calomel (HgCl) was studied in vdW-DF-cx, where its formation energy from the elements equals -0.62 eV/atom. Experiment gives it a formation enthalpy of -265.22 kJ/mol for Hg2Cl2 (298 K).

Zn3P2S8 [P-4n2] was studied in r2SCAN+D3, where its calculated smallest direct gap equals 2.68 eV. Experimentally, Zn3P2S8 (P-4n2) has a band gap of 3.12 eV (optical).

Cr3C2 [Pnma] was studied in LDA, where its B_0 equals 370 GPa. When it is measured, the bulk modulus is 292 GPa (powder, synchrotron XRD in a diamond anvil cell to 44.5 GPa).

cubic Dy2O3 was studied in HSE06 (remark: 4f levels left out), where its calculated bandgap energy equals 5.49 eV. Experiment gives Dy2O3 (Ia-3) a band gap of 4.9 eV.

Within vdW-DF-cx, Zn2MoO4(SeO3) [No. 4] is found to have a lattice constant a of 5.151 Å, a b lattice parameter of 8.298 Å, a c lattice constant of 7.203 Å and an angle between the a and c axes of 98.78 °.

β-Ga2O3 was studied in HSE06, where its elastic stiffness c33 equals 358 GPa, its elastic stiffness c44 equals 51.5 GPa and its elastic stiffness c66 equals 99.5 GPa.

Within HSEsol, RbTiO(AsO4) [No. 33] is found to have a volume of 14.6 Å^3/atom. Experiment gives it a volume of 14.90 Å³/atom (295 K, diffraction).

K3Ta2AsSe11 [No. 9] was studied in r2SCAN+D4, where its formation energy from the elements equals -0.84 eV/atom.

Within PBE0, Sr(NO3)2 [Pa-3] is found to have a static dielectric constant ε_0 of 6.4. When Sr(NO3)2 (Pa-3) is measured, the static permittivity is 5.17 (Sr(NO3)2 structure, polycrystal, 298 K).

α-Cr2O3 was studied in MS2, where its calculated bandgap energy equals 2.91 eV. In the lab, Cr2O3 (R-3c) shows a band gap of 3.5 eV (eskolaite).

SrGe2 [No. 164] was studied in r2SCANh, where its lattice constant a equals 4.108 Å and its c lattice constant equals 5.188 Å. In experiments on it, a = 4.104, c = 5.165 Å (experimental value quoted from Evers et al.).

jadarite (NaLiHSiB3O8) was studied in LDA, where its lattice constant a equals 6.640 Å, its b lattice parameter equals 13.655 Å, its c lattice constant equals 7.555 Å and its angle between the a and c axes equals 124.28 °.